compound & space group & case & functional & result & lab value \\
\hline
CW & P6$_3$mc, No. 186 & - & PET-OMAD-S (machine-learned potential) & volume 12.6 Å³/atom & CW (P-6m2): volume = 10.38 Å³/atom (diffraction) \\
CdF$_2$ & - & two-dimensional (2D) nanosheet & WC & electron effective mass 0.56 m_e & - \\